Q: What does r²SCAN+rVV10 give for KNbO3 (space group Pm-3m)?
A: The isotropic shear modulus is 127 GPa, the isotropic Young's modulus is 315 GPa, the isotropic Poisson's ratio is 0.237, the elastic constant C11 is 436 GPa, the elastic constant C12 is 81.7 GPa and the elastic constant C13 is 81.7 GPa.
In experiments on KNbO3 (Pm-3m), the C11 is 255 GPa (cubic, high-temperature cubic phase) and the C12 is 80 GPa (cubic, high-temperature cubic phase).

Q: What does rVV10 give for B2 YAu (space group Pm-3m)?
A: The volume is 24 Å³ per atom.
Measurements on YAu (Pm-3m) find a volume of 22.54 Å³/atom (diffraction).

Task: estimate the BLYP result for Pb3(B3O7)(NO3) (space group Pnma) (remark: it relaxed far from the starting structure).
Answer: formation energy -1.7 eV per atom

Task: estimate the PBE+D3 result for Bi2O2Se (space group I4/mmm).
Answer: electronic permittivity 12.6
As measured, it has an electronic permittivity of 13.3 (single crystal, in the basal plane, infrared reflectivity fit).

Q: What does vdW-DF-cx give for GaBr3 (space group P21/c)?
A: The lattice constant a is 8.894 Å, the lattice constant b is 5.601 Å, the lattice constant c is 10.984 Å and the cell angle β is 107.69 degrees.

Q: What does BLYP give for sulvanite Cu3NbSe4 (space group P-43m)?
A: The calculated band gap is 1.4 eV.
Experiment gives it a band gap of 2.14 eV (powder, optical absorption).

Task: estimate the r2SCAN result for NaSc(SeO3)2 (space group Pnma).
Answer: formation energy -1.9 eV per atom

Q: What does r²SCAN+D4 give for perovskite KMgF3 (remark: the highest polar mode's)?
A: The TO phonon at Γ is 481 cm⁻¹.

Q: What does DD-r²SCANH with spin-orbit coupling give for Ba5In4Te4S7 (space group Imm2) (on the r2SCAN+rVV10 structure)?
A: The calculated band gap is 2.5 eV.
In experiments on it, the band gap is 2.13 eV (optical absorption edge).

Task: estimate the HSEsol result for B1 CaSe.
Answer: calculated band gap 2.9 eV
In the lab, it shows a band gap of 3.85 eV (NaCl structure, 2 K, indirect, X-Gamma).

Task: estimate the PBE0 result for hydrophilite (CaCl2).
Answer: formation energy -2.6 eV per atom
When it is measured, the formation enthalpy is -795 kJ/mol, or -2.75 eV/atom (standard enthalpy, from Born-Haber cycle data).

Task: estimate the r²SCAN+rVV10 result for defect chalcopyrite CdGa2S4 (space group I-4).
Answer: formation energy -0.8 eV per atom

Task: estimate the r²SCAN+D3 result for Ca12Al14O33 (space group I-4).
Answer: highest phonon at Γ with LO-TO splitting 943 cm⁻¹

Task: estimate the PET-OMAD, Reuss's bound at 300 K, on a structure that the potential relaxed and DFT didn't result for chalcopyrite ZnSnP2 (space group I-42d).
Answer: bulk modulus 68 GPa
As measured, ZnSnP2 (I-42d) has a bulk modulus of 69.4 GPa (chalcopyrite, 298 K).

Q: What does PBE give for 3C-SiC?
A: The highest phonon at Γ with LO-TO splitting is 944 cm⁻¹ and the LO phonon at Γ is 944 cm⁻¹.
Experimentally, SiC (F-43m) has a zone-centre LO phonon of 972.7 cm⁻¹ (3C, single crystal, 298 K, zero-pressure value of fit to pressure-dependent data, Raman scattering).

Q: What does revPBE+D3 give for RbCoF3 (space group Pm-3m)?
A: The formation energy is -2.1 eV per atom.

Task: estimate the r²SCAN+U result for YbFe2O4 (space group R-3m).
Answer: calculated band gap 0.0 eV
In experiments on YbFe2O4 (R-3m), the optical gap is 0.1 eV (approximate, linear extrapolation of absorption coefficient, ~50 nm film on YSZ (111), optical absorption edge extrapolation).

Task: estimate the HSE06 result for rhombohedral perovskite CsGeCl3.
Answer: formation energy -1.4 eV per atom

Q: What does revTPSS give for K2Te (space group Fm-3m)?
A: The formation energy is -1.1 eV per atom.

Q: What does BEEF-vdW, with its ensemble's spread give for ErSi2 (space group P6/mmm)?
A: The formation energy is -0.5 eV per atom.

Q: What does PBE+D3 give for cubic AlAs (remark: of the electrons alone, at long wavelengths)?
A: The refractive index is 3.05 and the birefringence is 0.000.
As measured, AlAs (F-43m) has a refractive index of 3.178 (zincblende, at 573 nm).

Task: estimate the r²SCANh result for CsCl-type TlBr.
Answer: calculated band gap 2.8 eV
In experiments on it, the band gap is 2.68 eV (cubic, 298 K).

Task: estimate the AM05 result for halite (NaCl).
Answer: TO phonon at Γ 151 cm⁻¹
When it is measured, the zone-centre TO phonon is 165 cm⁻¹ (rock salt).

Q: What does r²SCAN+D3 give for rock salt BaSe (space group Fm-3m)?
A: The static dielectric constant is 12.
In experiments on BaSe (Fm-3m), the static permittivity is 10.7.